Calculated properties

Ga5AlP4As2 (Cm) by DFT (r2SCAN) → hole conductivity effective mass (directional harmonic mean) 0.222 m0
BiPSTe2 (R3m) by MACE-MPA-0+D3(BJ) (machine-learned potential) → formation energy -0.04 eV/atom
rock-salt BaS (Fm-3m) by hybrid DFT (HSE06) → computed band gap 3.19 eV [experimental value: band gap 3.8 eV (rock salt, indirect)]
Zn2STe (R3m) by PET-OMat-S (machine-learned potential) → wavenumber of the lowest-lying optical phonon at the Brillouin zone centre (negative if imaginary) 45.33 cm⁻¹
Pb2SiGe3 (Cm) by DFT-PBE → near-Fermi-level density of states (DOS, window half-width ≈ 0.2 eV) 0.133 states/eV per atom, isotropic shear modulus μ (Hill approximation) 25.46 GPa, E_VRH 64.07 GPa, Hill-averaged Poisson ratio 0.258, polycrystalline P-wave velocity 3.533 km s⁻¹, polycrystalline shear wave velocity 2.017 km s⁻¹
CsVMoO6 (Imma) by DFT (r2SCAN) → largest on-site spin moment 0.000 μ_B
MoZrN2 (P63/mmc), on the lattice of MoRuN2 by DFT-PBE (remark: doubtful) → near-Fermi-level density of states (DOS, window half-width ≈ 0.2 eV) 0.319 states/eV per atom
MoSSe (P-6m2), -1.6% uniaxial strain along [1-100] by CHGNet 0.3.0+D3(BJ) (machine-learned potential) (remark: without LO-TO splitting) → ω_max(Γ) 423 cm⁻¹ [experimental value: MoSSe (Janus 2H-type monolayer, P3m1): highest zone-centre phonon 441 cm⁻¹ (monolayer, 298 K, Raman)]
anatase (titania) by DFT-PBEsol → average electron effective mass 0.56 m0 [experimental value: electron mass 1 m_e (anatase, smallest effective mass, slightly oxygen-deficient)]
tetragonal barium tetrafluorostannate, +2% uniaxial strain along [110] by PBE+D3(BJ) → mean ε_trans -0.819 %
GaIn5N6 (P3m1), +1.2% uniaxial strain along [0001] by DFT-PBEsol → mean ε_trans -0.326 %
KLiHfN2 (P-4m2) by DFT-PBE → average electron effective mass 0.54 m0